First-principles data

| crystal | space group | expt. | theory | result |
|---|---|---|---|---|
| ThPbBa₂O₆ | #148 | - | r²SCAN | net magnetic moment 0.0 μB/atom |
| CdCN₂ | #166 | - | a fit to the RPA's screening (on r2SCAN's bands) | inverse range of the screening 1.37 Å⁻¹ |
| Li₁₂NaKS₇ | #129 | - | r2SCAN+rVV10 | volume 16 Å³/atom |
| GaLi₃ | #221 | - | PBE | volume 17 Å³/atom |
| ZrSi2 | Cmcm | density = 4.88 g/cm³ (orthorhombic, theoretical density) | r²SCAN | density 4.87 g/cm³; energy above competing phases -4 meV/atom; cohesive energy 5.67 eV/atom; states at Fermi level 0.21 per eV per atom |
| YPd2Be2 | I4/mmm | - | r²SCAN | formation energy -0.6 eV/atom |
| Li₅Ca₉B₇O₂₁F₂ | #1 | volume = 11.63 Å³/atom (296 K, diffraction) | r²SCAN | volume 12 Å³/atom |
| AlBN2 | R-3m | - | HSE06 | volume 9 Å³/atom |